Calculated properties

When AgCu₃O₂ [P2] is calculated with PBEsol+D3 (remark: doubtful: the gap is so narrow that the bands may be inverted), the mean electron effective mass is 0.93 m_e.
When wurtzite beryllium sulfide (+1.5% equibiaxial strain in (112̄0)) is calculated with DFT-LDA, the energy relative to the unstrained cell is 4.174 meV/atom and the mean in-plane stress, positive in tension is 3.347 GPa.
We ran GLLB-SC on GaAl2Sb3 [I-4m2] and found that its calculated band gap is 1.3 eV.
We ran DFT-LDA on anatase-type ZrO2 [I41/amd] and found that its volume is 14 Å³/atom. In experiments on ZrO2 (P21/c), the volume is 11.88 Å³/atom (diffraction).
When La₂SnSe₄ [C2/m] is calculated with PET-OMAD-S (machine-learned potential), the formation energy is -1.4 eV/atom.
When BaRu2Sb2 [I4/mmm] is calculated with r2SCAN meta-GGA, the density is 7.854 g/cm³, the mean distance to the nearest neighbour is 2.790 Å, the lattice constant a is 4.462 Å, the lattice constant c is 12.38 Å and the mean distance from the Ba site to its 16 nearest neighbours is 3.724 Å.
When ScInGa₂N₄ [P3m1] is calculated with DFT (PBEsol), the lowest optical phonon at the zone centre (negative if imaginary) is 76.23 cm⁻¹, the mean lattice thermal conductivity at 300 K is 47.02 W/(m K), the lattice thermal conductivity across the c axis at 300 K is 58.17 W/(m K), the lattice thermal conductivity along the c axis at 300 K is 24.71 W/(m K) and the mean lattice thermal conductivity at 300 K with a single isotope of each element is 48.83 W/(m K).
When D022 VPt₃ [I4/mmm] (+1.5% uniaxial deformation along [110]) is calculated with HSE06 hybrid DFT, the lowest optical phonon at the zone centre (negative if imaginary) is 87.60 cm⁻¹.
We ran r2SCAN meta-GGA on CdInAlSe3Te [P1] and found that its volume is 29 Å³/atom.
We ran r2SCAN meta-GGA on Ag9Li [P4/mmm] and found that its formation energy is 0.0 eV/atom.
When SiTeS [I2₁2₁2₁] is calculated with HSE06 hybrid DFT (remark: doubtful: it includes the strain energy of another functional's geometry), the energy of mixing from SiS2 and SiTe2 in the I-42d structure is 37.49 meV/atom.
When half-Heusler TaIrGe (+1% equibiaxial strain in (110)) is calculated with r2SCAN meta-GGA, the density is 13.67 g/cm³, the mean distance to the nearest neighbour is 2.591 Å, the shortest distance from Ge to its first shell of neighbours is 2.592 Å, the longest distance from Ge to its first shell of neighbours is 2.609 Å and the strain normal to the (110) plane is -0.895 %.